First-principles data

La2Mn2O3Te2 (space group I4/mmm) by Hartree-Fock -> net moment 0.00 μB/atom
Fe6ZnGe (space group P4/mmm), under biaxial strain of -1.6% in the (001) plane by PBEsol -> net moment 1.71 μB/atom
Ir2Ni (space group P-3m1), uniaxial strain ∥ [11-20]: +1% by r2SCAN -> net moment 0.19 μB/atom
MnZnSe2 (space group R-3m) by AM05 (remark: not the ground state) -> net moment 1.21 μB/atom
Sc4IrAu (space group P4/mmm) by r2SCAN (remark: doubtful: a missing or small moment may come from starting with too little spin, or none) -> net moment 0.00 μB/atom
hexagonal MnCoGe, uniaxial strain ∥ [11-20]: +3% by PBEsol -> net moment 0.94 μB/atom; vs lab value: MnCoGe (hexagonal Ni2In-type, P63/mmc): saturation moment per atom 0.9267 μB (literature measurement)
BaRhPO6 (space group P312) by r2SCAN -> net moment 0.22 μB/atom
RbNiSbF6 (space group P3) by PBEsol -> net moment 0.22 μB/atom
V4SiS8 (space group F-43m) by HSE06 -> net moment 0.31 μB/atom
Ni5Si (space group Cmmm) by PBEsol -> net moment 0.05 μB/atom
Hf2Mn3Fe (space group R-3m), +1% uniaxial strain along [0001] by HSE06 -> net moment 1.82 μB/atom
AlNiPt2 (space group P4/mmm) by HSEsol -> net moment 0.28 μB/atom
FeCuN (space group P4/nmm), at a pressure of 4 GPa by r2SCAN -> net moment 1.18 μB/atom
PdNi5 (space group Cmmm) by r2SCAN -> net moment 0.69 μB/atom
CoMn3B2 (space group Fmm2), in the unit cell of PdMn3B2 by HSE06 -> net moment 2.00 μB/atom
H4CrO2Br2 (space group C2/m) by PBEsol -> net moment 0.44 μB/atom
Ba2LaFeO6 (space group Fm-3m), in the unit cell of Ba2ScFeO6 by r2SCAN -> net moment 0.30 μB/atom
Ge2MnSe4 (space group R-3m), at a pressure of 1 GPa by LDA -> net moment 0.46 μB/atom
MnZnP2O7 (space group C2) by r2SCAN -> net moment 0.45 μB/atom
VMnRu2 (space group P4/mmm) by AM05 -> net moment 0.88 μB/atom
TaIrRhNi (space group Pmmm), on the lattice of HfIrRhNi by HSEsol -> net moment 0.21 μB/atom
MnNi5 (space group P2/m) by AM05 -> net moment 1.00 μB/atom
Co2Si (space group P-62m) by HISS -> net moment 0.76 μB/atom
Mn3CoNi2 (space group P4/mmm) by PBEsol -> net moment 2.19 μB/atom
NiO2F2 (space group P-1), in the unit cell of PdO2F2 by rVV10 -> net moment 0.00 μB/atom
Ba2MnTeO6 (space group Fm-3m) by rVV10+SOC (remark: not the ground state) -> net moment 0.50 μB/atom
MnS2 (space group R-3m), under biaxial strain of +2.4% in the (0001) plane by HSE06 -> net moment 1.00 μB/atom
Sc4HfTiIn6 (space group I4/mmm) by PBEsol+SOC -> net moment 0.01 μB/atom
Fe2Ni2In (space group R-3m) by r2SCAN -> net moment 1.36 μB/atom
FeC2N2S2 (space group C2/m), uniaxial strain ∥ [100]: +1.5% by r2SCAN (remark: not the ground state) -> net moment 0.57 μB/atom
Mn2Pt3Cu (space group P4/mmm) by HSEsol -> net moment 0.00 μB/atom
CrMn2Ru (space group Fm-3m), in the unit cell of CrMn2Ni by r2SCAN (remark: doubtful: a control may not isolate what it is meant to, or may not be quite as described) -> net moment 2.46 μB/atom